Ti4Ru5Ni [P4/mmm, #123], ε_biax = -1.5% in the (110) plane
functional: DFT-r2SCAN
calculated band gap Eg: 0.00 eV

ordered Mg0.5Zn0.5O [P3m1, #156], ε_biax = +1% in the (0001) plane
functional: HSE06@PBE
calculated band gap Eg: 3.57 eV
measured: Mg0.5Zn0.5O (alloy): band gap 4.5 eV (film, metastable solid solution)

ZrRuN2 [R-3m, #166], ε_biax = +2% in the (0001) plane
functional: HSE06@PBE
calculated band gap Eg: 1.79 eV

α-NaOH [Cmcm]
functional: GW (G0W0@PBE)
calculated band gap Eg: 5.88 eV

alpha-Si3N4 [P31c], -0.8% biaxial strain in the (0001) plane
functional: PBE0@PBE
calculated band gap Eg: 6.99 eV
measured: unstrained Si3N4 (P31c): optical gap 5.6 eV (powder, diffuse reflectance edge)

ordered W0.5Mo0.5S0.5Se1.5 [P3m1, #156], +2% [11-20] uniaxial strain, lateral dimensions fixed
functional: B3LYP
calculated band gap Eg: 1.48 eV

smithsonite (ZnCO3) [R-3c], -1.5% biaxial strain in the (10-10) plane
functional: HSE06@PBE
calculated band gap Eg: 5.74 eV

CuPt-ordered GaAlAs2 [R3m], at 0.5 GPa
functional: HSE06@PBE
calculated band gap Eg: 1.43 eV

In2PN [P3m1]
functional: AM05
calculated band gap Eg: 0.00 eV

RuIr4Co3 [P2, #3], [001], [010] shear strain component = +6.75%
functional: DFT-PBE
calculated band gap Eg: 0.00 eV

double perovskite Sr2FeCoO6 [Fm-3m, #225]
functional: DFT-PBE
calculated band gap Eg: 0.00 eV

Ti3Pt3Ge2Si [P3m1, #156], +1% biaxial strain in (0001), no Poisson relaxation
functional: DFT (LDA)
calculated band gap Eg: 0.79 eV

Hf2TiN2O [I4/mmm, #139]
functional: DFT-PBE
calculated band gap Eg: 0.00 eV

Ga2AlAs3 [Imm2, #44], ε_biax = +1.6% in the (001) plane
functional: GW (G0W0@PBE)
calculated band gap Eg: 1.45 eV

Hg3Zn5S8 [P3m1], +1% biaxial strain in the (0001) plane
functional: DFT-PBE
calculated band gap Eg: 0.51 eV

YLaCo2Si2 [P4mm, #99], pressurized to 6 GPa
functional: DFT-PBEsol
calculated band gap Eg: 0.00 eV